Compound & Symmetry & Case & observed & Functional & Remark & Result \\
\hline
InAlP$_{2}$ & Pna2$_{1}$ & (120) face & - & r²SCAN & - & specific surface energy 0.8 J m-2 \\
ZnBe$_{2}$O$_{3}$ & Cmc2$_{1}$ & - & - & HSE & - & calculated smallest direct band-gap energy E$_{g}$,dir 5.83 eV \\
Mg$_{3}$Ag$_{5}$ & Cmmm & - & - & r²SCAN & - & density ρ 7.16 g cm⁻³; energy relative to competing phases 18 meV per atom; cohesive energy 2.59 eV atom⁻¹; electronic DOS g(E$_{F}$) 0.29 per eV per atom \\
ZnIr2S4 & Fd-3m & - & - & r²SCAN & - & formation energy per atom -0.6 eV atom⁻¹ \\
LaO & P-3m1 & - & - & r2SCAN+rVV10 & the magnetic order is undecided & net magnetization 0.1 μB per atom \\
Li$_{2}$Tl & P6/mmm & - & - & r²SCAN & - & formation energy per atom -0.2 eV atom⁻¹ \\
In$_{5}$Se$_{7}$ & R$\bar{3}$ & - & - & r2SCAN+rVV10 & - & net magnetization 0.0 μB per atom \\
B$_{4}$As$_{3}$P & I$\bar{4}$2m & - & - & r²SCAN & - & density ρ 4.72 g cm⁻³; energy relative to competing phases 26 meV per atom; cohesive energy 4.79 eV atom⁻¹ \\
Ta$_{2}$Fe$_{3}$GaAs & R3m & - & - & DD-r2SCANH with spin-orbit coupling & - & smallest vertical gap relative to the band gap E$_{g}$, both from DD-r2SCANH 0.14 eV \\
CaHgMo$_{2}$O$_{8}$ & P2/c & - & - & HSE & - & calculated smallest direct band-gap energy E$_{g}$,dir 3.27 eV; calculated band gap with SOC 3.14 eV \\
bismuth trisulfide & R$\bar{3}$m & - & Bi2S3 (Pnma): Young's modulus 41.5 GPa & r2SCAN+D4 & - & shear modulus 20 GPa; Young's modulus (Y) 50 GPa \\
Nd$_{2}$Rh$_{2}$Al & Fdd2 & - & - & r²SCAN & - & volume per atom 22 Å^3/atom \\
CdBe$_{4}$Te$_{5}$ & I$\bar{4}$ & - & - & r²SCAN & - & shear modulus 34 GPa; Young's modulus (Y) 84 GPa \\
Zn$_{15}$Hf$_{16}$SnO$_{48}$ & R3 & - & - & HSE & - & formation energy per atom -2.7 eV atom⁻¹ \\
SrCu$_{2}$GeSe$_{2}$S$_{2}$ & P3$_{1}$21 & - & - & r²SCAN & - & density ρ 4.73 g cm⁻³; energy relative to competing phases 14 meV per atom; cohesive energy 3.92 eV atom⁻¹ \\
Li$_{5}$Pd$_{3}$H$_{5}$ & P4/mmm & - & - & r²SCAN & - & net magnetization 0.0 μB per atom \\
Ca$_{2}$WTeO$_{8}$ & P2/c & - & - & r²SCAN & - & density ρ 5.51 g cm⁻³; energy relative to competing phases 27 meV per atom; cohesive energy 5.49 eV atom⁻¹ \\
Zn$_{2}$Ta$_{2}$NF$_{11}$ & P4/mmm & - & - & r²SCAN & - & net magnetization 0.0 μB per atom \\
HgZn$_{6}$Ge$_{7}$F$_{42}$ & R$\bar{3}$ & - & - & r²SCAN & - & net magnetization 0.0 μB per atom \\
Ca$_{15}$Mg$_{6}$Sb$_{4}$As$_{2}$S$_{12}$ & P3 & - & - & r2SCAN+rVV10 & - & formation energy per atom -1.8 eV atom⁻¹ \\
La$_{3}$Zn$_{3}$HfTaO$_{12}$ & Ia$\bar{3}$ & - & - & r²SCAN & - & shear modulus 70 GPa; Young's modulus (Y) 182 GPa \\
Be$_{4}$ThN$_{4}$ & Cmmm & - & - & HSE & - & calculated smallest direct band-gap energy E$_{g}$,dir 2.50 eV; calculated band gap with SOC 2.34 eV \\
Zr$_{2}$Ti$_{2}$N$_{3}$ & C2/m & - & - & r²SCAN & - & formation energy per atom -1.8 eV atom⁻¹ \\
CsCu$_{2}$VS$_{4}$ & P222$_{1}$ & - & - & HSE & - & calculated energy gap 2.0 eV \\
Cu$_{12}$Hg$_{5}$InSn$_{5}$BTe$_{24}$ & P1 & - & - & HSEsol & - & net magnetization 0.0 μB per atom \\
Cd$_{4}$ZnS$_{5}$ & R3m & substitutional Na impurity at the Cd site (NaCd) & - & derived from HSE06, and from the study of a defect (r2SCAN+rVV10, against HSE06's band edges, with one trapped carrier's self-interaction removed) & - & depth of the dopant acceptor level from the nearest band edge 0.49 eV \\
LaNiIn & Pnma & (101) face & - & RPBE & on (101), next to La and Ni & RPBE activation energy for N$_{2}$* dissociation 0.71 eV; transition-state energy E$_{TS}$ for dissociative adsorption of N$_{2}$ with the RPBE functional -0.17 eV; final-state energy E$_{FS}$ for N$_{2}$ dissociation (adjacent fragments, RPBE) -1.12 eV \\
BaHfGe$_{3}$O$_{9}$ & P321 & - & - & HSE & - & calculated energy gap 3.7 eV \\
FePd8 & I4/mmm & - & - & r²SCAN & - & formation energy per atom -0.1 eV atom⁻¹ \\
TiMoCoSi$_{2}$ & Imm2 & - & - & r²SCAN & - & volume per atom 13 Å^3/atom \\
Ti2Nb3S2 & I4/mmm & - & - & r²SCAN & - & shear modulus 46 GPa; Young's modulus (Y) 113 GPa \\
alpha-VTeO$_{4}$ & - & - & - & r2SCAN+D4 & the magnetic order is undecided & net magnetization 0.2 μB per atom \\